DFT results

tetragonal Au2CdGeTe4 in I-42m, No. 121 | GGA-PBEsol | volume 31.2 Å³ per atom
tetragonal Cl2FSn in I4/mmm, No. 139 | GW (G₀W₀@HSE06) | calculated smallest direct gap 4.593 eV
tetragonal Au6CrIn in P4/mmm, No. 123, spins ferromagnetic | WC (remark: doubtful: it includes the strain energy of another functional's geometry) | formation energy -0.01 eV per atom
orthorhombic FeN2Sr in Cmce, No. 64, +2.25% biaxial strain in the (100) plane, other dimensions held | vdW-DF-cx | density of states within about 0.4 eV of the Fermi level 0.634 states/eV per atom
rhombohedral Al5As2Sb3 in R3m, No. 160 | GGA-PBEsol | electron effective mass 0.09 electron masses
orthorhombic Si2TaTi3 in Fmm2, No. 42 | r2SCAN meta-GGA | density of states within about 0.2 eV of the Fermi level 0.510 states/eV per atom
orthorhombic AgCaSb in Pnma, No. 62, +1.5% biaxial strain in the (001) plane | HSE06 hybrid DFT | calculated band gap 0.49 eV
tetragonal AuVZr2 in P4/mmm, No. 123 | r2SCAN meta-GGA | formation energy -0.24 eV per atom
Ti2V2C3 in R3m, +2% biaxial strain in the (0001) plane | PET-OMat-S (machine-learned potential) | volume 11.0 Å³ per atom
cubic BeHg3S4 in P-43m, No. 215, at 0.5 GPa | rSCAN | onset of strong absorption (10 per μm) 2.366 eV | reflectance at 589 nm 26.25 % | refractive index at 589 nm 3.056 | extinction coefficient at 589 nm 0.354 | refractive index at 193 nm 2.300 | extinction coefficient at 193 nm 1.496
orthorhombic Ga2InScSe6 in Imm2, No. 44 | MACE-MPA-0 (machine-learned potential) | lowest optical phonon at the zone centre (negative if imaginary) -131.3 cm⁻¹
cubic IrSi2 in Fm-3m, No. 225 | HSE06 hybrid DFT | formation energy -0.60 eV per atom
SrCoHgGa2 in P4/mmm | r2SCAN meta-GGA (remark: doubtful: two programs disagree under PBEsol) | refractive index at 589 nm 4.435
trigonal Be2CdMgSe4 in P3m1, No. 156 | SevenNet-l3i5+D3(BJ) (machine-learned potential) | lowest optical phonon at the zone centre (negative if imaginary) 20.48 cm⁻¹
orthorhombic Al12NbTiW2 in Pmmm, No. 47, +1% uniaxial strain along [100] | GGA-PBEsol | density of states within about 0.4 eV of the Fermi level 0.352 states/eV per atom | energy relative to the unstrained cell 0.739 meV/atom | uniaxial stress, positive in tension 1.532 GPa
orthorhombic AlAsInP in Pmm2, No. 25, at 6 GPa | GGA-PBEsol | electron effective mass 0.29 electron masses
trigonal Ca2MnS3 in P-3m1, No. 164 | HSE06 hybrid DFT (remark: not the ground state) | magnetic moment 0.83 μB per atom
rhombohedral IrMo in R-3m, No. 166 | r2SCAN meta-GGA | volume 14.9 Å³ per atom; vs expt.: IrMo (Pmma): volume 14.64 Å³/atom (diffraction)
VRh in Pmma, on the lattice of NbRh | AM05 | calculated band gap 0.00 eV
MgV2S4 in Imm2, at 4 GPa | r2SCAN meta-GGA | bulk modulus 108 GPa
orthorhombic Al3Ni5 in Cmmm, No. 65 | HSE06 hybrid DFT | calculated band gap 0.00 eV
orthorhombic HfO2 (hafnium dioxide) in Pmn2_1, No. 31, +1.12% shear strain between [100] and [010] | DFT-LDA (remark: doubtful) | hole mass (harmonic mean over directions) 3.299 m_e
orthorhombic In7Pb5 in Pmm2, No. 25, +2.25% biaxial strain in the (001) plane | HISS (remark: doubtful) | energy relative to the unstrained cell 3.001 meV/atom
rhombohedral Al2In3P5 in R-3m, No. 166 | vdW-DF-cx | density of states within about 0.2 eV of the Fermi level 0.467 states/eV per atom